First-principles data

ordered Cs0.5Rb0.5KPtTe2 (C2), ε_biax = +1% in the (010) plane / PET-OMat-S (machine-learned potential) / average volume per atom: 36.7 Å^3/atom
ordered HfIrCoGa0.5Al0.5 (P-4m2), ε_biax = -0.8% in the (001) plane / PBEsol / density of states within about 0.2 eV of the Fermi energy: 0.412 states/eV per atom / spin polarization around the Fermi energy: 36.04 % / maximum spin magnetic moment on a single atom: 0.878 μB / strain energy: 1.347 meV atom⁻¹ / average of the two in-plane principal stresses (tension taken as positive): -1.721 GPa
SrCo4P3 (P4/mmm) / PET-OMat-S (machine-learned potential) (remark: without LO-TO splitting) / ω_max(Γ): 402 1/cm
Ga5N3O3 (Pmm2), at the lattice parameters of Al5N3O3 / r²SCAN (remark: doubtful) / harmonic mean of the directional hole effective masses: 2.128 m_e
Mg3La3RuPd2 (P-62m) / HISS+SOC / calculated bandgap energy: 0.00 eV
Rb3ReH6 (Fm-3m) / PET-OMat-S (machine-learned potential) / average volume per atom: 18.1 Å^3/atom
Cu2ZnGeS2Te2 (C2) / SevenNet-l3i5 (machine-learned potential) (remark: without LO-TO splitting) / ω_max(Γ): 284 1/cm
thortveitite-type Y2Si2O7 / MACE-MPA-0 (machine-learned potential) / GH: 57.62 GPa / Young's modulus (Voigt–Reuss–Hill average): 151.0 GPa / Poisson's ratio (Voigt–Reuss–Hill average): 0.310 / vL (polycrystal): 7.348 km s⁻¹ / shear sound speed (polycrystalline): 3.853 km s⁻¹ / θD from elastic constants: 539.4 K [experiment: shear modulus = 65 GPa, Young's modulus = 188 GPa (beta (type C), ceramic, 300 K, nanoindentation), Poisson's ratio = 0.32]